First-principles data

optB86b-vdW predicts that ordered Hf$_{0.5}$Zr$_{0.5}$Se$_2$ in #115 (remark: without LO-TO splitting) has a highest Γ-point phonon frequency of 232 cm^-1. optB88-vdW gives 1T-HfSe2 in P-3m1 (remark: without LO-TO splitting) a highest Γ-point phonon frequency of 208 cm^-1. MACE-MPA-0 (machine-learned potential) gives K$_3$ClI$_2$ in #164 (remark: without LO-TO splitting) a highest Γ-point phonon frequency of 161 cm^-1. SevenNet-l3i5 (machine-learned potential) gives IrCo$_3$GeSi$_3$ in #146 (under 6 GPa pressure) (remark: without LO-TO splitting) a highest Γ-point phonon frequency of 411 cm^-1. MACE-MPA-0+D3(BJ) (machine-learned potential) gives ordered W$_{0.5}$Mo$_{0.5}$Te$_2$ in #187 (remark: without LO-TO splitting) a highest Γ-point phonon frequency of 261 cm^-1. LDA predicts that ordered Si$_{0.5}$Ge$_{0.25}$Sn$_{0.25}$ in #160 (remark: without LO-TO splitting) has a highest Γ-point phonon frequency of 390 cm^-1. PBE gives zinc-blende aluminium phosphide in #216 (+1.2% [110] uniaxial strain) (remark: without LO-TO splitting) a highest Γ-point phonon frequency of 428 cm^-1. As measured, unstrained AlP (F-43m) has a zone-centre TO phonon of 54.6 meV (300 K). MACE-MPA-0 (machine-learned potential) predicts that AlCu in #123 (remark: without LO-TO splitting) has a highest Γ-point phonon frequency of 241 cm^-1. MACE-MPA-0 (machine-learned potential) gives CoCu in Pm-3m (remark: without LO-TO splitting) a highest Γ-point phonon frequency of 236 cm^-1. AM05 gives beryllium in #194 (-1.6% equibiaxial strain in (0001)) (remark: doubtful; without LO-TO splitting) a highest Γ-point phonon frequency of 820 cm^-1. PBE gives rock-salt PbSe in Fm-3m (remark: without LO-TO splitting) a highest Γ-point phonon frequency of 33 cm^-1. When it is measured, the zone-centre TO phonon is 5.4 meV (far-infrared reflection). PET-MAD-S 1.6 (machine-learned potential) predicts that ordered Si$_{0.5}$Ge$_{0.5}$ in #160 (remark: without LO-TO splitting) has a highest Γ-point phonon frequency of 462 cm^-1. As measured, Si0.5Ge0.5 (diamond-type random alloy, Fd-3m) has a highest zone-centre phonon of 490 cm⁻¹ (film, 300 K, Raman scattering). PET-MAD-S 1.6 (machine-learned potential) predicts that Au$_2$PdIn in #123 (-3% biaxial strain parallel to (001), zero out-of-plane strain) (remark: without LO-TO splitting) has a highest Γ-point phonon frequency of 188 cm^-1. PBEsol+D3(BJ) predicts that Cd2STe in P63mc (remark: without LO-TO splitting) has a highest Γ-point phonon frequency of 302 cm^-1. PET-MAD-S 1.6 (machine-learned potential) predicts that ScIn$_2$YN$_4$ in #156 (remark: without LO-TO splitting) has a highest Γ-point phonon frequency of 632 cm^-1. PBE gives MgGeN2 in R-3m (+1.6% uniaxial strain along [0001], other dimensions held) (remark: without LO-TO splitting) a highest Γ-point phonon frequency of 639 cm^-1. SevenNet-l3i5 (machine-learned potential) predicts that thorium dodecaboride in #225 (remark: without LO-TO splitting) has a highest Γ-point phonon frequency of 903 cm^-1. PBE gives HgPdO2 in Pmna (remark: without LO-TO splitting) a highest Γ-point phonon frequency of 553 cm^-1. PBEsol gives Ti$_6$ZnAlC$_2$ in #123 (remark: without LO-TO splitting) a highest Γ-point phonon frequency of 720 cm^-1. r2SCAN gives cubic CsGeBr3 in Pm-3m (remark: without LO-TO splitting) a highest Γ-point phonon frequency of 83 cm^-1. Experimentally, CsGeBr3 (R3m) has a highest zone-centre phonon of 160 cm⁻¹ (powder, unpolarised Raman). RPBE+D4 gives Mg$_2$ZnO$_3$ in #164 (remark: without LO-TO splitting) a highest Γ-point phonon frequency of 611 cm^-1. PBE gives CuPt-type In$_{0.5}$Ga$_{0.5}$As (+4.5% biaxial strain parallel to (0001), zero out-of-plane strain) (remark: without LO-TO splitting) a highest Γ-point phonon frequency of 225 cm^-1. LDA gives a sheet of cadmium(II) chloride (remark: without LO-TO splitting) a highest Γ-point phonon frequency of 242 cm^-1. WC predicts that Na3Cl2Br in Immm (remark: without LO-TO splitting) has a highest Γ-point phonon frequency of 197 cm^-1. MACE-MPA-0 (machine-learned potential) gives zinc-blende Sn$_{0.5}$Ge$_{0.5}$ (under 1 GPa pressure) (remark: without LO-TO splitting) a highest Γ-point phonon frequency of 201 cm^-1. MACE-MPA-0 (machine-learned potential) gives CdInAlO$_4$ in #74 (remark: without LO-TO splitting) a highest Γ-point phonon frequency of 628 cm^-1. PET-OMAD-S+D3(BJ) (machine-learned potential) predicts that ordered RbSn$_{0.5}$Ge$_{0.5}$Br$_3$ in #123 (remark: without LO-TO splitting) has a highest Γ-point phonon frequency of 165 cm^-1. PBE+D3(BJ) predicts that PbZnO$_2$ in #129 (+2% equibiaxial strain in (001)) (remark: without LO-TO splitting) has a highest Γ-point phonon frequency of 464 cm^-1. PET-OMat-S (machine-learned potential) gives In2Ga2NAs3 in Pm (remark: without LO-TO splitting) a highest Γ-point phonon frequency of 453 cm^-1. MACE-MPA-0+D3(BJ) (machine-learned potential) gives scandium orthoniobate in #115 (remark: without LO-TO splitting) a highest Γ-point phonon frequency of 632 cm^-1. PET-OMAD-S (machine-learned potential) predicts that Ti$_3$NbN$_4$ in #65 (remark: without LO-TO splitting) has a highest Γ-point phonon frequency of 619 cm^-1. SevenNet-0 (machine-learned potential) gives FeNi$_5$O$_6$ in #12 (remark: not the ground state; without LO-TO splitting) a highest Γ-point phonon frequency of 519 cm^-1.